DFT results

r2SCAN run on D022 VAl3, -2.4% [110] uniaxial strain (remark: without LO-TO splitting) finished: top optical phonon = 444 cm-1
PBEsol run on CuInTe2 (space group I-42d) (remark: without LO-TO splitting) finished: top optical phonon = 180 cm-1
PBEsol run on B2 ZrRu (space group No. 221), ε_biax = -1.5% in the (001) plane (remark: without LO-TO splitting) finished: top optical phonon = 198 cm-1
PET-OMAD-S (machine-learned potential) run on CuRu3Al2 (space group No. 164) (remark: without LO-TO splitting) finished: top optical phonon = 342 cm-1
PBEsol run on Ti (space group P6/mmm) (remark: without LO-TO splitting) finished: top optical phonon = 224 cm-1
EAM (force field) run on hcp Re (space group No. 194), ε_biax = -3% in the (10-10) plane (remark: without LO-TO splitting) finished: top optical phonon = 276 cm-1
PBEsol run on wurtzite BP (remark: without LO-TO splitting) finished: top optical phonon = 808 cm-1; vs experiment: BP (zinc blende, F-43m): highest zone-centre phonon 794 cm⁻¹ (300 K, Raman scattering)
LDA run on BSb (space group No. 216) (remark: without LO-TO splitting) finished: top optical phonon = 603 cm-1
PET-MAD-S 1.6 (machine-learned potential) run on AlIrAgCu (space group P3m1) (remark: without LO-TO splitting) finished: top optical phonon = 388 cm-1
PET-OMat-S (machine-learned potential) run on L12 PtCu3, +1.2% [001] uniaxial strain (remark: without LO-TO splitting) finished: top optical phonon = 225 cm-1
PET-OMAD-S (machine-learned potential) run on rocksalt NaI (remark: without LO-TO splitting) finished: top optical phonon = 113 cm-1; vs experiment: NaI (Fm-3m): highest zone-centre phonon 115 cm⁻¹ (film, far-infrared transmission)
LDA run on NiRuAl2 (space group No. 123) (remark: without LO-TO splitting) finished: top optical phonon = 398 cm-1
PET-OMAD-S (machine-learned potential) run on In2PN (space group No. 115) (remark: without LO-TO splitting) finished: top optical phonon = 444 cm-1
PET-OMat-S (machine-learned potential) run on gray tin (Sn) (remark: without LO-TO splitting) finished: top optical phonon = 178 cm-1; vs experiment: Sn (alpha (diamond cubic), Fd-3m): highest zone-centre phonon 196.7 cm⁻¹ (film, 300 K, Raman mapping)
r2SCAN run on W3Re2 (space group No. 166) (remark: without LO-TO splitting) finished: top optical phonon = 185 cm-1
PBE run on B2 CoAl (space group No. 221), +1.5% [110] uniaxial strain (remark: without LO-TO splitting) finished: top optical phonon = 338 cm-1